DFT results

When RbAsCl6 (F-43m) is calculated with r2SCAN meta-GGA, the electronic contribution to the dielectric constant from r2SCAN is 2.93. Measurements on O3SnTi (R-3) find a band gap of 1.82 eV (powder, diffuse reflectance). We ran r2SCANh on ilmenite-type O₃SnTi (No. 148) and found that its calculated smallest direct gap is 2.54 eV, its calculated energy gap including spin-orbit interaction is 2.11 eV, its D_calc is 4.43 g/cm3 and its E_compound − E_competing phases is 19 meV atom⁻¹. Experimentally, C2Y (I4/mmm) has a volume of 13.95 Å³/atom (diffraction). When CaC2-type C₂Y is calculated with r2SCAN meta-GGA, the volume is 14 Å^3/atom. We ran r2SCAN+U on tetragonal CuMg₃O₄ (No. 140) and found that its maximum local magnetic moment is 0.62 Bohr magnetons, its magnetization is 0.00 T and its FM stabilisation energy against the most favourable competing order is -88 meV per magnetic atom.